First-principles data

PET-MAD-S 1.6 (machine-learned potential) predicts that In2AsSb (P3m1) has an atomic volume of 31.6 A^3/atom.
MS2 gives FeNiSi<sub>2</sub> (P2<sub>1</sub>) (-4.5% biaxial strain parallel to (001)) a computed energy gap of 0.00 eV.
PBEsol predicts that Sb (Pm-3m) (started as P21/m) (remark: doubtful) has an average DOS within approximately ±0.4 eV of the Fermi level of 0.558 states/eV per atom and an energy relative to the Pm-3m phase of -12.33 meV atom⁻¹.
WC predicts that Ba3Al2TiO8 (Cm) (remark: doubtful: it includes the strain energy of another functional's geometry) has a ΔE<sub>f</sub> of -2.99 eV/atom.
MACE-MPA-0 (machine-learned potential) gives CdSnAs<sub>2</sub> (P-4m2) an elastic Debye temperature θ<sub>D</sub> of 165.4 K. Experimentally, CdSnAs2 (chalcopyrite, I-42d) has a Debye temperature of 228 K (ceramic, calorimetric, heat capacity).
PBE predicts that Ru<sub>2</sub>Ni<sub>2</sub>SiGe (P3m1) has an atomic volume of 12.6 A^3/atom.
PBE gives Mn6AuGaC2 (P4/mmm) (-0.5% biaxial strain in the (100) plane) a lattice parameter c of 7.724 Å, a crystal density of 8.705 g/cc, an average nearest-neighbor distance of 2.097 Å, a minimum first-shell coordination distance d<sub>min</sub> of C of 1.927 Å, a maximum first-shell C–neighbour separation r<sub>max</sub> of 1.972 Å and a strain along the (100) plane normal of 0.435 %.
PBE gives a freestanding sheet of TaSSe (strained +4% along both in-plane axes) (remark: doubtful) a work function of 5.79 eV.
TASK gives KCrS<sub>2</sub> (R-3m) a largest on-site spin moment of 3.105 μB. When KCrS2 (R-3m) is measured, the ordered moment is 3.04 μB (powder, for Cr, neutron diffraction).
PBEsol gives Sc4InN5 (Immm) (-1.5% biaxial strain in the (001) plane) an E(ε) − E(0) of 7.786 meV atom⁻¹ and a direction-averaged in-plane stress σ<sub>ip</sub> (positive for tension) of -7.143 GPa.
PBEsol gives WIr3O8 (R-3) (+2.4% biaxial strain in the (0001) plane, other dimensions held) an average DOS within approximately ±0.4 eV of the Fermi level of 0.321 states/eV per atom, an E(ε) − E(0) of 23.69 meV atom⁻¹ and a direction-averaged in-plane stress σ<sub>ip</sub> (positive for tension) of 15.55 GPa.
PBE predicts that V<sub>2</sub>Se<sub>5</sub> (Pmmn) has an average DOS within approximately ±0.4 eV of the Fermi level of 0.686 states/eV per atom, a near-E<sub>F</sub> spin polarization of 8.85 % and a largest on-site spin moment of 0.681 μB.